Computed values

At the r2SCAN meta-GGA level, Na3Ac3Se2S4 (space group P-3m1) shows a volume per atom of 28.5 A^3/atom.

At the r2SCAN+rVV10 level, strontium lead selenide (Sr₂PbSe₃) (space group #139) shows a volume per atom of 29.9 A^3/atom.

At the r2SCAN+rVV10 level, magnesium cadmium arsenide (Mg₂CdAs₂) (space group #164) shows a volume per atom of 21.8 A^3/atom.

According to r2SCAN+rVV10, sodium niobium oxide (NaNbO₃) (space group #167) has a volume per atom of 11.7 A^3/atom. Experimentally, NaNbO3 (Pbcm) has a volume of 11.88 Å³/atom (diffraction).

According to r2SCAN+rVV10, barium nickel iridium iodide (Ba₂NiIrI) (space group #187) has a volume per atom of 30.1 A^3/atom.

According to r2SCAN meta-GGA, LiNiAl5 (space group P4/mmm) has a volume per atom of 15.3 A^3/atom.

According to r2SCAN meta-GGA, Ni5ZnSe (space group P4/mmm) has a volume per atom of 12.0 A^3/atom.

According to r2SCAN meta-GGA, potassium platinum zinc oxide (K₂PtZnO) (space group #107) has a volume per atom of 26.8 A^3/atom.

At the r2SCAN meta-GGA level, yttrium zirconium hydride (YZrH₆) (space group #200) shows a volume per atom of 7.8 A^3/atom.

According to r2SCAN+rVV10, Ge₃Se₂Br₂ (space group #8) has a volume per atom of 25.7 A^3/atom.

According to r2SCAN+rVV10, intermetallic SrHg₂Cd₂ (space group #139) has a volume per atom of 25.9 A^3/atom.

At the HSE06+D3 level, C₆H₄O₄N₄ (space group #2) shows a volume per atom of 9.7 A^3/atom.

At the r2SCAN+rVV10 level, Sr2TaCu3P4 (space group P-3m1) shows a volume per atom of 19.6 A^3/atom.

At the r2SCAN meta-GGA level, platinum beryllium silicide (PtBeSi) (space group #122) shows a volume per atom of 14.1 A^3/atom.

At the r2SCAN+rVV10 level, Cs2Mo3P3 (space group P-6m2) shows a volume per atom of 26.2 A^3/atom.

At the r2SCAN+rVV10 level, rubidium lithium lead telluride (RbLiPb₂Te₃) (space group #160) shows a volume per atom of 34.4 A^3/atom.

At the r2SCAN meta-GGA level, Heusler ScPd₂Sn (space group #225) shows a volume per atom of 17.5 A^3/atom. Measurements on it find a volume of 17.19 Å³/atom (diffraction).

According to r2SCAN meta-GGA, Ta₃CN (space group #156) has a volume per atom of 12.6 A^3/atom.

According to DFT (PBEsol), Li7Ge2 (space group P-3m1) has a volume per atom of 14.8 A^3/atom.

At the r2SCAN+rVV10 level, strontium indium germanide (Sr₂InGe) (space group #38) shows a volume per atom of 32.0 A^3/atom.

At the r2SCAN+rVV10 level, LaBi₂O₄Cl (space group #123) shows a volume per atom of 17.6 A^3/atom.

According to HSE06+D3, PbHg₂SeS₂ (space group #5) has a volume per atom of 24.8 A^3/atom.

At the r2SCAN+rVV10 level, cesium thallium bismuth fluoride (Cs₂TlBiF₆) (space group #87) shows a volume per atom of 22.4 A^3/atom. Experimentally, Cs2TlBiF6 (Fm-3m) has a volume of 23.01 Å³/atom (diffraction).

At the r2SCAN meta-GGA level, lithium indium phosphide (Li₃InP₂) (space group #122) shows a volume per atom of 18.1 A^3/atom.

At the r2SCAN meta-GGA level, Hf2Ni2GaBi (space group P-4m2) (no spin) shows a volume per atom of 18.2 A^3/atom.

At the r2SCAN meta-GGA level, perovskite MgGeO₃ shows a volume per atom of 9.2 A^3/atom. Experiment gives MgGeO3 (C2/c) a volume of 10.88 Å³/atom (293 K, diffraction).

According to r2SCAN meta-GGA, intermetallic InSn (space group #47) has a volume per atom of 27.2 A^3/atom.

According to r2SCAN meta-GGA, half-Heusler LiZnSb has a volume per atom of 20.4 A^3/atom.

At the r2SCAN+rVV10 level, Cs₂KSc₃Hf₂S₁₀ (space group #8) shows a volume per atom of 26.6 A^3/atom.

At the rev-vdW-DF2 level, MgGaBi3Te (space group P-3m1) shows a volume per atom of 33.2 A^3/atom.

According to r2SCAN+rVV10, cubic CsGeI₃ has a volume per atom of 40.6 A^3/atom. In the lab, CsGeI3 (R3m) shows a volume of 42.79 Å³/atom (293 K, diffraction).

At the r2SCAN meta-GGA level, ScNb3Ru4 (space group Im-3m) shows a volume per atom of 15.8 A^3/atom.